As measured, Lu2O7Si2 (C2/m) at ambient pressure has an optical gap of 7.15 eV (10 K, exciton peak in synchrotron VUV luminescence excitation). We ran Hartree-Fock on C-type Lu2O7Si2 (at 1.5 GPa) and found that its calculated bandgap is 15.05 eV.
We ran r2SCAN on TiSe (Pnma) (-3.6% biaxial strain in the (001) plane) and found that its calculated bandgap is 0.00 eV.
We ran PBEsol on phenacite-type Ge3N4 and found that its calculated bandgap is 1.98 eV.
We ran HSE06 on La3Pd8Pt (R-3m) and found that its calculated bandgap is 0.00 eV.
When O6Rh2Sr (P-31m) is calculated with r2SCAN-L, the calculated bandgap is 0.00 eV.
We ran PBEsol on Al4Mo2Pt2Ti (C222) (at 4 GPa) and found that its calculated bandgap is 0.00 eV.
When Ag2CoLa4 (C2/m) (at 2 GPa) is calculated with vdW-DF3-opt2, the calculated bandgap is 0.00 eV.
As measured, Al3Ti (phase not stated) has a band gap of 0 eV (metallic, no gap). When D022 Al3Ti is calculated with mBEEF, the calculated bandgap is 0.00 eV.
When Au8NbW (P4/m) (constrained to the NbWPd8 lattice) is calculated with PBEsol+DMFT, the calculated bandgap is 0.00 eV.
We ran r2SCAN on TiSiC2 (Pmm2) and found that its calculated bandgap is 0.00 eV.
When KO2Y (P6_3/mmc) is calculated with r2SCAN, the calculated bandgap is 4.69 eV.
We ran evGW0@r2SCAN on InGaB2As4 (P1) (-0.75% biaxial strain in the (001) plane) and found that its calculated bandgap is 0.67 eV.